First-principles data

## GaAlO₃ [Cm], +4.5% uniaxial strain along [100]
PBE0@PBE results
theoretical smallest direct gap: 5.392 eV
experiment: GaAlO3 (alloy, R-3c): band gap = 6.45 eV (film, XPS energy-loss onset)

## ferroelectric orthorhombic HfO₂
GW (G₀W₀@PBE) results
theoretical smallest direct gap: 6.295 eV
experiment: HfO2 (phase not stated): smallest direct gap = 5.9 eV

## 2H-GaSb
DFT-LDA results
remark: doubtful: the gap is so narrow that the bands may be crossed or inverted
theoretical smallest direct gap: 0.106 eV
experiment: GaSb (P63mc): band gap = 0.84 eV (nanostructure, monochromated valence EELS onset)

## GeHfN₂ [R3̄m]
GW (G₀W₀@PBEsol) results
theoretical smallest direct gap: 1.356 eV

## Zn₂Sn₃O₈ [C2/m]
HSE06@PBE results
theoretical smallest direct gap: 3.204 eV

## In3GaP4 [P-43m], -2.4% uniaxial strain along [110]
GW (G₀W₀@PBE) results
theoretical smallest direct gap: 1.303 eV
experiment: In0.75Ga0.25P (P63mc): band gap = 1.6 eV (nanostructure, 10 K, photoluminescence assigned to band-to-band emission)

## SrTiO₃ [Amm2]
GW (G₀W₀@PBE) results
theoretical smallest direct gap: 4.036 eV
experiment: SrTiO3 (Pm-3m): smallest direct gap = 3.85 eV (spectroscopic ellipsometry at room temperature)

## SrPbZr₂O₆ [Pmm2], +1.5% uniaxial strain along [010], other dimensions held
DFT-LDA results
theoretical smallest direct gap: 3.264 eV

## ordered W₀.₅Mo₀.₅Se₂, sheet, +0.8% biaxial strain in its plane
HSE06@PBE results
theoretical smallest direct gap: 1.925 eV

## ordered MgS₀.₈₇₅Se₀.₁₂₅ [P3m1], +1% uniaxial strain along [1-100]
HSE06@PBE results
theoretical smallest direct gap: 3.485 eV

## ordered Hf₀.₅Ti₀.₅O₂ [I4̄m2], +0.75% shear strain between [110] and [001]
rSCAN results
remark: doubtful: the cells may differ in a second way, such as a distortion that only some of them made, so their differences needn't come from the stated change
theoretical smallest direct gap: 3.156 eV

## Ge₂BiSbTe₅ [R3m]
rSCAN results
theoretical smallest direct gap: 0.293 eV

## Ga₃P₂N [Cc], +3% uniaxial strain along [100]
GLLB-SC results
theoretical smallest direct gap: 1.689 eV

## SnGe2N4 [Imma], +2% biaxial strain in the (001) plane
DFT (PBEsol) results
theoretical smallest direct gap: 0.447 eV

## ordered TlGaSe₀.₅Te₁.₅ [Fmm2], +0.75% uniaxial strain along [100]
HSE06@PBE results
theoretical smallest direct gap: 0.631 eV

## AlB2N3 [Cmc21], at 4 GPa
DFT (PBE) results
theoretical smallest direct gap: 4.333 eV